Simulation summary

ordered Si<sub>0.5</sub>Ge<sub>0.5</sub> (space group P6<sub>3</sub>/mmc) by TPSS → calculated VBM–CBM gap 0.00 eV [lab value: Si0.5Ge0.5 (alloy, amorphous): optical gap 1.45 eV (film, hydrogenated a-Si,Ge:H, about 50 at.% Ge, glow discharge, Tauc plot)]
Ba2HfZrO6 (space group P4/mmm), +1.5% uniaxial strain along [100] by HSE06@PBE → calculated VBM–CBM gap 5.01 eV
ordered ZnS<sub>0.5</sub>Se<sub>0.5</sub> (space group P-4m2), +1.5% (110) biaxial strain by GLLB-SC → calculated VBM–CBM gap 2.47 eV
GeSi2 (space group P-3m1), +1.2% biaxial strain in the (0001) plane by GGA-PBEsol → calculated VBM–CBM gap 0.42 eV
ordered Zn<sub>0.4</sub>Cd<sub>0.4</sub>Hg<sub>0.2</sub>Se (space group P3m1) by GGA-PBE (remark: doubtful: the gap is so narrow that the bands may be crossed or inverted) → calculated VBM–CBM gap 0.04 eV
Co<sub>3</sub>NiGeSi<sub>3</sub> (space group R3), under +0.75% shear between [11-20] and [1-100] by GGA-PBE → calculated VBM–CBM gap 0.00 eV
LaIr<sub>5</sub> (space group P6/mmm), at the lattice parameters of LaNi<sub>5</sub> by PW91 → calculated VBM–CBM gap 0.00 eV [lab value: unstrained LaIr5 (D2d, P6/mmm): band gap 0 eV (a metal, no gap)]
MgZn2S3 (space group Cc) by PBEsol+D3(BJ) → calculated VBM–CBM gap 2.57 eV
ordered SnS<sub>0.6</sub>Se<sub>1.4</sub> (space group Cm), (010)-plane biaxial strain: +2.4%, cell clamped out of plane by B3LYP → calculated VBM–CBM gap 1.62 eV
FeNbSe4 (space group P2/m), at 1 GPa by rev-vdW-DF2 → calculated VBM–CBM gap 0.00 eV
AlCo (space group P-6m2), on the lattice of TiCo by GGA-PBEsol → calculated VBM–CBM gap 0.00 eV [lab value: unstrained AlCo (Pm-3m): band gap 0 eV (metallic, no gap)]
BaF2 (space group Fm-3m), on the lattice of SrF2 by HSE06 hybrid DFT → calculated VBM–CBM gap 9.49 eV [lab value: unstrained BaF2 (fluorite, Fm-3m): band gap 10.59 eV (low temperature)]
SnSiO4 (space group Cmmm) by GW (G₀W₀@PBE) → calculated VBM–CBM gap 3.69 eV
ordered CsPbBr<sub>0.5</sub>Cl<sub>2.5</sub> (space group I4/mmm) by HSE06@PBE → calculated VBM–CBM gap 2.48 eV
SiCO<sub>4</sub> (space group P2<sub>1</sub>), +2.4% (001) biaxial strain by HSE06@PBE → calculated VBM–CBM gap 8.29 eV
CuPt-ordered In2PAs (space group R3m), +2% biaxial strain in the (0001) plane by GW (G₀W₀@PBE) (remark: doubtful: the step to a band edge, which was taken from another method's bands, may not hold here) → calculated VBM–CBM gap 0.00 eV
dhcp aluminum, under +0.75% shear between [1-100] and [11-20] by r2SCAN meta-GGA → calculated VBM–CBM gap 0.00 eV [lab value: unstrained Al (Fm-3m): band gap 0 eV (a metal, no gap)]
ordered Hf<sub>0.8</sub>Zr<sub>0.2</sub>Se<sub>2</sub> (space group P-3m1), (0001)-plane biaxial strain: +2.4%, cell clamped out of plane by HSE06@PBE → calculated VBM–CBM gap 1.14 eV
Mo3ReS8 (space group P-6m2), -4.5% uniaxial strain along [1-100] by GFN1-xTB (tight binding) (remark: doubtful: it relaxed to a cell whose proportions differ from the given one's by over 8%) → calculated VBM–CBM gap 0.00 eV
YInAlN<sub>3</sub> (space group P2<sub>1</sub>) by HSE06@PBE → calculated VBM–CBM gap 3.01 eV
Ga<sub>2</sub>AlAs<sub>3</sub> (space group Imm2), +0.75% (001) biaxial strain by HSE06@PBE → calculated VBM–CBM gap 1.57 eV
stannous fluoride (space group P4<sub>1</sub>2<sub>1</sub>2), -0.8% [100] uniaxial strain by WC → calculated VBM–CBM gap 3.25 eV
Li<sub>4</sub>In<sub>2</sub>GaBi (space group R-3m) by WC → calculated VBM–CBM gap 0.00 eV
Ta<sub>2</sub>WC<sub>3</sub> (space group C2/m), +1% (001) biaxial strain by r2SCAN+SOC → calculated VBM–CBM gap 0.00 eV
ordered BaZr<sub>0.5</sub>Ti<sub>0.5</sub>O<sub>3</sub> (space group P4mm), -3% (110) biaxial strain by HSEsol → calculated VBM–CBM gap 3.95 eV [lab value: unstrained BaZr0.5Ti0.5O3 (alloy, Pm-3m): band gap 3.3 eV (diffuse reflectance)]
Zr<sub>5</sub>CN<sub>4</sub> (space group R-3m), (10-10)-plane biaxial strain: +1.6%, cell clamped out of plane by GGA-PBEsol → calculated VBM–CBM gap 0.00 eV
Sc4GaN5 (space group Immm) by HSE03 → calculated VBM–CBM gap 1.28 eV
TaNbWSi<sub>6</sub> (space group P2) by GGA-PBEsol → calculated VBM–CBM gap 0.00 eV
AgAuPdSn (space group Pm) by WC → calculated VBM–CBM gap 0.00 eV
Cd<sub>3</sub>F<sub>2</sub>Br<sub>4</sub> (space group I4/mmm), under 3 GPa pressure by GGA-PBE → calculated VBM–CBM gap 1.97 eV
L1₁-ordered PtCu, +2% (0001) biaxial strain by DFT-LDA → calculated VBM–CBM gap 0.00 eV
tetragonal lead titanate (space group P4mm) by DFT-LDA → calculated VBM–CBM gap 1.64 eV